Task: estimate the r2SCAN+D3(BJ) result for Hf₂ZrS₄Se₂ [Cm, No. 8].
Answer: V/N 23.5 Å³/atom

Q: What does MACE-MPA-0 (machine-learned potential) give for TiO2(B) [C2/m]?
A: The V/N is 12.3 Å³/atom.
In the lab, TiO2 (P42/mnm) shows a volume of 10.41 Å³/atom (diffraction).

Q: What does DFT-PBE give for delafossite PdCoO₂ [R3̄m, No. 166]?
A: The V/N is 10.6 Å³/atom.

Q: What does DFT-PBE give for vacancy-ordered double perovskite Cs2PtCl6 [Fm-3m]?
A: The V/N is 33.0 Å³/atom.
In the lab, it shows a volume of 29.41 Å³/atom (diffraction).

Task: estimate the SevenNet-l3i5 (machine-learned potential) result for ordered Si₀.₅Ge₀.₅O₂ [C222₁, No. 20].
Answer: V/N 15.4 Å³/atom

Q: What does PET-OMAD-S (machine-learned potential) give for TiZrN2 [P4/mmm]?
A: The V/N is 10.7 Å³/atom.

Task: estimate the PET-OMat-S (machine-learned potential) result for β-Sn [I41/amd].
Answer: V/N 28.5 Å³/atom
When Sn (I41/amd) is measured, the volume is 27.06 Å³/atom (298 K, diffraction).

Task: estimate the MACE-MPA-0 (machine-learned potential) result for MgZnSSe [P3m1].
Answer: V/N 23.5 Å³/atom